DFT results

Crystal	Space group	Case	Theory	Remark	V/N [Å³ per atom]	lab value
rhombohedral silicon phosphide	R-3m, no. 166	at a pressure of 1.5 GPa	PBEsol+D3(BJ)	-	18	SiP (Cmc21) at ambient pressure: volume 20.64 Å³/atom (293 K, diffraction)
tetragonal MgAc<sub>2</sub>O<sub>4</sub>	I4/mmm, no. 139	-	DFT (LDA)	-	14	-
rhombohedral VNbMoP<sub>3</sub>	R3, no. 146	-	PET-MAD-S 1.6 (machine-learned potential)	-	15	-
monoclinic bismuth disulfide	P2<sub>1</sub>, no. 4	-	r²SCAN+D3(BJ)	-	24	-
Cu3Ag	I4/mmm	-	optB86b-vdW	-	13	-
Ni3Pb	P63/mmc	-	EAM (force field)	doubtful: it relaxed to a cell whose proportions differ from the given one's by over 8%	17	-
tetragonal Sb<sub>2</sub>Al<sub>3</sub>As<sub>5</sub>	I-4m2, no. 119	at a pressure of 3 GPa	SCAN	-	25	-
orthorhombic ordered Ge<sub>0.3</sub>Si<sub>0.7</sub>	Imm2, no. 44	ε_[010] = -0.5%, uniaxial	hybrid DFT (HSE06)	-	21	-
tetragonal bismuth sodium titanate	P4mm, no. 99	-	DFT (r2SCAN)	-	13	-
tetragonal YAu<sub>4</sub>	I4/mmm, no. 139	-	DFT (r2SCAN)	-	20	-
rhombohedral Au<sub>4</sub>CaSb<sub>2</sub>	R-3m, no. 166	-	DFT (r2SCAN)	-	23	-
FeBe3	P4/mmm	-0.8% uniaxial strain along [110]	r²SCAN-L	not the ground state; doubtful: it relaxed to a cell whose proportions differ from the given one's by over 8%	8	-
Rb4SeTe	P4/mmm	-	DFT (LDA)	-	43	-
Sr3CaMg2	P4/mmm	-	DFT (r2SCAN)	-	41	-
tetragonal ordered In<sub>0.4</sub>Al<sub>0.6</sub>As	I-4m2, no. 119	at a pressure of 1 GPa	r²SCANh	-	24	-
monoclinic AgAuGa<sub>2</sub>Se<sub>4</sub>	P2/m, no. 10	-	PBEsol+D3	-	27	-
tetragonal SrAgZn	P4/nmm, no. 129	-	PET-MAD-S 1.6 (machine-learned potential)	-	26	-
tetragonal Rb<sub>2</sub>KTcO<sub>4</sub>	I-4, no. 82	-	r²SCAN-L	-	20	-
monoclinic HgTl<sub>2</sub>PbCl<sub>4</sub>	C2/m, no. 12	-	DFT (LDA)	-	27	-
HfAuSn	F-43m	-	SCAN	-	22	-
hexagonal Zr<sub>2</sub>Se	P6<sub>3</sub>/mmc, no. 194	-	hybrid DFT (HSE06)	-	22	Zr2Se (Pnnm): volume 19.98 Å³/atom (diffraction)
cubic Cs<sub>3</sub>SO<sub>4</sub>H	P-43m, no. 215	-	hybrid DFT (HSE06)	-	24	-
trigonal ordered Mo<sub>0.5</sub>W<sub>0.5</sub>SiC<sub>2</sub>	P3m1, no. 156	-	AM05	-	11	-
rhombohedral GeSbSe<sub>3</sub>	R-3, no. 148	-	MACE-MPA-0+D3(BJ) (machine-learned potential)	-	27	-